Computed values

Q: What does HSE12+SOC give for tetragonal SrMgAuGe₂ [I4̄m2]?
A: The electronic density of states near the Fermi level (within about 0.4 eV) is 0.191 states/eV per atom.

Task: estimate the DFT (LDA) result for cubic Cr₃IrN [Pm3̄m].
Answer: electronic density of states near the Fermi level (within about 0.4 eV) 1.186 states/eV per atom

Q: What does SOGGA give for tetragonal LiCuHgPbTe₄ [I4̄]?
A: The electronic density of states near the Fermi level (within about 0.4 eV) is 0.292 states/eV per atom and the mixing energy relative to Cu₂HgPbTe₄ and Li₂HgPbTe₄ in the I4̄2m structure is -3.227 meV/atom.

Q: What does vdW-DF-cx give for hexagonal TaV₂N₃ [P6₃mc]?
A: The electronic density of states near the Fermi level (within about 0.4 eV) is 0.583 states/eV per atom.

Task: estimate the r2SCAN+SOC result for monoclinic Ti₅Pb [P2/m].
Answer: electronic density of states near the Fermi level (within about 0.4 eV) 1.131 states/eV per atom

Task: estimate the DFT (r2SCAN) result for tetragonal ordered BaMnSn₀.₇₅Ge₀.₂₅ [I4mm] (remark: not the ground state).
Answer: electronic density of states near the Fermi level (within about 0.4 eV) 0.524 states/eV per atom, degree of spin polarisation around EF -41.47 %, polycrystalline shear modulus in the Voigt-Reuss-Hill approximation 22.01 GPa, Hill-averaged Young's modulus 54.16 GPa, single-crystal elastic constant C11 75.65 GPa and single-crystal elastic constant C12 10.10 GPa

Task: estimate the DFT (LDA) result for Nb6C2ON3 [Cm] (+2.4% biaxial strain in the (001) plane).
Answer: electronic density of states near the Fermi level (within about 0.4 eV) 0.167 states/eV per atom

Task: estimate the OFR2 result for LaAu2Zn2 [Fmmm].
Answer: electronic density of states near the Fermi level (within about 0.4 eV) 0.575 states/eV per atom

Task: estimate the hybrid DFT (HSE06) result for tetragonal Cs₂ZnCl₄F [P4/mmm].
Answer: electronic density of states near the Fermi level (within about 0.4 eV) 0.622 states/eV per atom, single-crystal elastic constant C11 3.61 GPa, single-crystal elastic constant C12 20.58 GPa, single-crystal elastic constant C13 14.02 GPa, single-crystal elastic constant C33 33.80 GPa and single-crystal elastic constant C44 13.51 GPa

Task: estimate the hybrid DFT (HSE06) result for orthorhombic ZrW₂MoSi₈ [Pmmm].
Answer: electronic density of states near the Fermi level (within about 0.4 eV) 0.173 states/eV per atom

Task: estimate the DFT (r2SCAN) result for cubic Ti₆AgAu [Pm3̄].
Answer: electronic density of states near the Fermi level (within about 0.4 eV) 1.078 states/eV per atom, highest Gamma-point phonon wavenumber of the calculated cell 307.6 cm-1 and mixing energy relative to Ti₃Au and Ti₃Ag in the Pm3̄n structure 1.635 meV/atom

Task: estimate the DFT (PBEsol) result for FeCo2NiB2 [Fmm2].
Answer: electronic density of states near the Fermi level (within about 0.4 eV) 0.972 states/eV per atom, degree of spin polarisation around EF -46.56 % and highest spin magnetic moment among all atomic sites 1.852 Bohr magnetons

Q: What does DFT (LDA) give for cubic Ti₃AlC [Pm3̄m]?
A: The electronic density of states near the Fermi level (within about 0.4 eV) is 0.641 states/eV per atom.

Q: What does HSE12 give for BaLaZn2In2 [P-3m1]?
A: The electronic density of states near the Fermi level (within about 0.4 eV) is 0.318 states/eV per atom, the polycrystalline shear modulus in the Voigt-Reuss-Hill approximation is 29.02 GPa, the Hill-averaged Young's modulus is 70.57 GPa, the highest Gamma-point phonon wavenumber of the calculated cell is 163.6 cm-1, the Poisson's ratio (Voigt–Reuss–Hill average) is 0.216 and the longitudinal wave velocity of the polycrystalline aggregate is 3.626 km/s.

Q: What does DFT (LDA) give for WTlOBr4 [C2/m]?
A: The electronic density of states near the Fermi level (within about 0.4 eV) is 0.551 states/eV per atom.

Task: estimate the LDA (VWN) result for tetragonal Gd₃ZrO [P4̄m2].
Answer: electronic density of states near the Fermi level (within about 0.4 eV) 1.125 states/eV per atom and highest spin magnetic moment among all atomic sites 6.962 Bohr magnetons

Task: estimate the DFT (LDA) result for hexagonal SrAg₃Ga₂ [P6/mmm].
Answer: electronic density of states near the Fermi level (within about 0.4 eV) 0.438 states/eV per atom

Q: What does hybrid DFT (HSE06) give for Ta4ZrNbC2N4 [Cm]?
A: The electronic density of states near the Fermi level (within about 0.4 eV) is 0.242 states/eV per atom and the mixing energy relative to Ta₂NbCN₂ and Ta₂ZrCN₂ in the Pm structure is 3.557 meV/atom.

Task: estimate the rev-vdW-DF2 result for rhombohedral Pt₆SnPb₅ [R32] (under biaxial strain of -1.5% in the (0001) plane).
Answer: electronic density of states near the Fermi level (within about 0.4 eV) 0.474 states/eV per atom, elastic strain energy 5.195 meV/atom and mean in-plane stress σ∥ (positive = tensile) -2.552 GPa

Task: estimate the hybrid DFT (HSE06) result for tetragonal Ir₄Ni [I4/m].
Answer: electronic density of states near the Fermi level (within about 0.4 eV) 0.852 states/eV per atom

Task: estimate the DFT (PBEsol) result for monoclinic CaZn₂Bi₂ [C2/m].
Answer: electronic density of states near the Fermi level (within about 0.4 eV) 0.102 states/eV per atom

Task: estimate the hybrid DFT (HSE06) result for orthorhombic RuIr₂ [Cmcm] (at the lattice parameters of RuCu₂).
Answer: electronic density of states near the Fermi level (within about 0.4 eV) 0.686 states/eV per atom

Task: estimate the WC result for paramelaconite (Cu₄O₃).
Answer: electronic density of states near the Fermi level (within about 0.4 eV) 0.453 states/eV per atom, degree of spin polarisation around EF 3.64 % and highest spin magnetic moment among all atomic sites 0.232 Bohr magnetons
In experiments on it, the ordered moment is 0.46 μB (single crystal, for Cu, single-crystal neutron diffraction).

Q: What does DFT (r2SCAN) give for La4Rh4PbSi3 [I4mm]?
A: The electronic density of states near the Fermi level (within about 0.4 eV) is 0.842 states/eV per atom.

Q: What does DFT (PBEsol) give for rhombohedral Cd₇Se₄Te₃ [R3m]?
A: The electronic density of states near the Fermi level (within about 0.4 eV) is 0.294 states/eV per atom.

Task: estimate the DFT (PBEsol) result for monoclinic LaHf₂Cd₃In₆ [C2/m] (at the lattice parameters of LaHf₂Zn₃In₆).
Answer: electronic density of states near the Fermi level (within about 0.4 eV) 0.344 states/eV per atom

Task: estimate the SOGGA11 result for Lu4HfZrN6 [C2/m].
Answer: electronic density of states near the Fermi level (within about 0.4 eV) 0.173 states/eV per atom

Task: estimate the HSEsol result for orthorhombic Ba₂Ag₂S₃O [Fmmm].
Answer: electronic density of states near the Fermi level (within about 0.4 eV) 0.208 states/eV per atom and highest Gamma-point phonon wavenumber of the calculated cell 385.5 cm-1

Task: estimate the DFT (r2SCAN) result for hexagonal Ta₄NbVN₆ [P6̄].
Answer: electronic density of states near the Fermi level (within about 0.4 eV) 0.173 states/eV per atom

Task: estimate the HSE06+D3(BJ) result for tetragonal Zr₃Se₂ [I4/mmm].
Answer: electronic density of states near the Fermi level (within about 0.4 eV) 0.339 states/eV per atom

Task: estimate the LAK result for tetragonal TaVSi₂Sb₂ [P4mm].
Answer: electronic density of states near the Fermi level (within about 0.4 eV) 0.217 states/eV per atom

Q: What does optB86b-vdW give for orthorhombic LaNi₂AsN [Cmcm]?
A: The electronic density of states near the Fermi level (within about 0.4 eV) is 0.701 states/eV per atom.